Simulation summary

Q: What does hybrid DFT (HSE06) give for NbSi2P4H (P6_3/mmc)?
A: The calculated Eg^dir is 2.07 eV.

As measured, MgTe (P63mc) has a volume of 32.42 Å³/atom (diffraction).
Q: What does DFT-PBE give for NiAs-type MgTe (P6_3/mmc)?
A: The mean atomic volume is 26.7 A^3/atom.

Q: What does DFT (r2SCAN) give for SnF2 (Fdd2)?
A: The magnetization M is 0.00 μB per atom.

Task: estimate the DFT (r2SCAN) result for TcMn2B4 (Immm).
Answer: heat of formation -0.34 eV per atom